Computed values

According to PET-OMat-S (machine-learned potential), Si₈Ge₃C₃Sn₂ [Pm] has a V/N of 18.3 Å³ per atom.
In experiments on K2LiGaAs2 (Cmce), the volume is 24.63 Å³/atom (diffraction). According to MACE-MPA-0 (machine-learned potential), K₂LiGaAs₂ [Cmce] has a V/N of 25.4 Å³ per atom.
At the GGA-PBEsol level, NiVO4 [C2/m] shows a V/N of 10.7 Å³ per atom.
According to vdW-DF-C09, TiTa₂ [I4/mmm] has a V/N of 17.3 Å³ per atom.
In the lab, CaAg2 (Imma) shows a volume of 23.05 Å³/atom (diffraction). At the r²SCAN level, CaAg₂ [C2/c] shows a V/N of 23.1 Å³ per atom.
According to r²SCAN, NaLiTaNbTe₄ [C2/m] has a V/N of 24.1 Å³ per atom.
At the r²SCAN level, Ni₂AgSn₄ [R3̄m] shows a V/N of 19.8 Å³ per atom.
At the GGA-PBEsol level, Hf₃Zr₃GaBi₂ [P6̄2m] shows a V/N of 21.8 Å³ per atom.
According to GGA-PBEsol, Cd2GeSe4 [Fmm2] has a V/N of 27.7 Å³ per atom.
At the GGA-PBEsol level, LaScNiS3 [P21/m] shows a V/N of 19.0 Å³ per atom.
According to r²SCAN, KHg₄Bi₂As [P4/mmm] (remark: doubtful: it relaxed to a cell whose proportions differ from the given one's by over 8%) has a V/N of 30.9 Å³ per atom.
According to r²SCAN+rVV10, orthorhombic antiperovskite Ba₃GeO has a V/N of 30.5 Å³ per atom.
According to r²SCAN+rVV10, Ta₄VMn₅ [P4/mmm] has a V/N of 13.5 Å³ per atom.
At the HSE06+D3 level, Zr₂Se₃Te [C2/m] shows a V/N of 27.5 Å³ per atom.
At the GGA-PBEsol level, CaIn₂Ge₂ [P3̄m1] shows a V/N of 24.4 Å³ per atom.
At the r²SCAN level, SrLaPd₂As₂ [Imm2] shows a V/N of 23.0 Å³ per atom.
According to GGA-PBEsol, HfTiTa₂Cr₂ [C2/m] has a V/N of 15.8 Å³ per atom.
At the GGA-PBEsol level, barium metavanadate [C2/m] shows a V/N of 17.9 Å³ per atom.
At the r²SCAN+SOC level, MgScRhPd [F4̄3m] shows a V/N of 16.1 Å³ per atom.
According to PET-OMAD-S (machine-learned potential), CdSnO2 [P21/m] has a V/N of 16.1 Å³ per atom.
According to PET-MAD-S 1.6 (machine-learned potential), Zr₃Pt₃ZnGa₂ [Amm2] has a V/N of 17.5 Å³ per atom.
At the MACE-MPA-0 (machine-learned potential) level, Ta₄NbTe₄ [I4/m] shows a V/N of 21.3 Å³ per atom.
According to r²SCAN, YRhCd₄ [F4̄3m] has a V/N of 20.2 Å³ per atom.
At the SevenNet-l3i5 (machine-learned potential) level, Y3Se [C2/m] shows a V/N of 28.7 Å³ per atom.
According to GGA-PBEsol, HfTa2WC4 [P2/m] has a V/N of 11.0 Å³ per atom.
According to PET-OMAD-S (machine-learned potential), MgZn₄O₅ [I4/mmm] has a V/N of 9.6 Å³ per atom.
According to PET-OMat-S (machine-learned potential), Ti₄VFe₅ [P4/mmm] has a V/N of 12.7 Å³ per atom.
According to r²SCAN+rVV10, PbGe₅Se₆ [P6̄2m] has a V/N of 23.4 Å³ per atom.
At the MACE-MPA-0 (machine-learned potential) level, Pt₅Ni₄ [C2/m] shows a V/N of 13.8 Å³ per atom.
At the r²SCAN level, ScIrGa [Pnma] shows a V/N of 16.9 Å³ per atom.
At the r²SCAN level, Hf₈Ni₄As₃P [Cm] shows a V/N of 16.8 Å³ per atom.
According to GGA-PBEsol, Cr₂CuAgSbS₆ [C2] has a V/N of 21.3 Å³ per atom.